Calculated properties

Crystal, Space group, System, Functional, Remark, Result, measured
CaO6Y2Zr, R3, -, B1WC, -, theoretical minimum vertical band gap 6.206 eV, -
As2Ru2SeTe, P-1, -, LDA (VWN), -, theoretical minimum vertical band gap 0.879 eV, -
Cs4K2SbP, P-6m2, "+2% uniaxial strain along [0001], other dimensions held", HSE06, -, theoretical minimum vertical band gap 0.819 eV; E_strain 1.006 meV per atom; longitudinal stress in uniaxial tension (+) or compression (−) 0.343 GPa, -
LiInTe2, I-42d, on the lattice of LiGaTe2, HSE06@PBE, -, theoretical minimum vertical band gap 2.431 eV, "unstrained LiInTe2 (tetragonal, I-42d): band gap = 1.5 eV (direct)"
HfNaNbO6Pb, F-43m, -, MS2, -, theoretical minimum vertical band gap 2.898 eV, -
CuNbO3, P21/c, "biaxial ε∥ = +2%, (001) plane", HSE06, -, theoretical minimum vertical band gap 2.046 eV; optical transition energy (median) 6.016 eV, "unstrained CuNbO3 (C2/m): smallest direct gap = 2.09 eV (powder, diffuse reflectance)"
BaCaOSb2Sr2, I4mm, -, SCAN, -, theoretical minimum vertical band gap 1.230 eV, -
chalcopyrite CuGaSe2, -, shear strain of +1.2% between the [110] and [001] directions, PBEsol, doubtful: the gap is so narrow that the bands may be crossed or inverted, theoretical minimum vertical band gap 0.091 eV, "unstrained CuGaSe2 (chalcopyrite, I-42d): band gap = 1.63 eV (298 K, one of two listed values)"
MoO6Pb3, C2/m, "biaxial ε∥ = -1%, (001) plane", PBEsol, -, theoretical minimum vertical band gap 0.844 eV, -
O8Sb2Sr3, R-3m, "biaxial ε∥ = -1%, (0001) plane", PBEsol, -, theoretical minimum vertical band gap 2.542 eV, -
CS2, P42/mnm, at 4.5 GPa, HSE06+D3, -, theoretical minimum vertical band gap 3.197 eV, -
S3Zr, Cmcm, uniaxially strained by +1% along [001], MN12-SX, -, theoretical minimum vertical band gap 2.079 eV, "unstrained S3Zr (ZrSe3 type, P21/m): smallest direct gap = 2.57 eV (single crystal, E perpendicular to b, optical absorption)"
Hf2N2Se, P-3m1, -, HSE06, -, theoretical minimum vertical band gap 2.804 eV; optical transition energy (median) 6.722 eV; relative energy E_rel (reference: P63/mmc structure) 16.85 meV per atom, -
CdGeK2, Cmcm, -, LDA, doubtful: the gap is so narrow that the bands may be crossed or inverted, theoretical minimum vertical band gap 0.343 eV, -
GeSi5, P2/c, "+3% equibiaxial strain in (001), other strain components zero", TPSSh, -, theoretical minimum vertical band gap 0.883 eV, -
Sr3Pb3N2Bi2, P-3m1, -, B3LYP, doubtful, theoretical minimum vertical band gap 0.656 eV, -
thortveitite-type Ge2O7Sc2, -, at a pressure of 12 GPa, r2SCAN50, -, theoretical minimum vertical band gap 10.12 eV; optical transition energy (median) 15.13 eV, -
cinnabar-type HgSe, -, at a pressure of 1 GPa, GW (G0W0 from PBE), -, theoretical minimum vertical band gap 1.276 eV, HgSe (F-43m) at ambient pressure: band gap = 0.0 eV (zero-gap material)
CdHgPb2Se4, I-42m, -, HSEsol, -, theoretical minimum vertical band gap 1.196 eV, -
NaBaCoH6, F-43m, -, M05, -, theoretical minimum vertical band gap 4.856 eV, -
Ge2O6SnZr, Pm, -, SOGGA11-X, -, theoretical minimum vertical band gap 5.863 eV, -
CsO2I, C2/c, -, HSE06, -, theoretical minimum vertical band gap 3.104 eV; optical transition energy (median) 8.963 eV, -
F6Mo, P-31m, at a pressure of 1 GPa, HSE06+D3, -, theoretical minimum vertical band gap 6.057 eV, -
Ca2NSbZn, P21/m, "biaxial ε∥ = -1%, (100) plane", HSE06, -, theoretical minimum vertical band gap 1.388 eV; E_strain 1.356 meV per atom; average of the two in-plane principal stresses (tension taken as positive) -1.117 GPa, -
Cd3PbTe4, P-43m, -, MN12-SX, -, theoretical minimum vertical band gap 1.964 eV, -
4H-Ge, P63/mmc, -, HSEsol, -, theoretical minimum vertical band gap 0.575 eV, -
Ga4Al3P6As, R3m, -, HSE06, -, theoretical minimum vertical band gap 2.482 eV, -
CuLuO2, R-3m, uniaxially strained by -0.8% along [1-100], AM05, -, theoretical minimum vertical band gap 2.782 eV, -
Ag2GeMgSe4, I-42m, -, PBEsol, doubtful: the gap is so narrow that the bands may be crossed or inverted, theoretical minimum vertical band gap 0.087 eV, -
Al4CaMg4N8Sr, P1, "biaxial ε∥ = +2.25%, (001) plane", HSE06, -, theoretical minimum vertical band gap 3.513 eV; E_strain 10.11 meV per atom; average of the two in-plane principal stresses (tension taken as positive) 5.890 GPa, -
PbBPO5, P3121, -, r2SCANh, -, theoretical minimum vertical band gap 5.984 eV, -
ScNaV2O7, C2, -, DD-r2SCANH, -, theoretical minimum vertical band gap 5.795 eV, -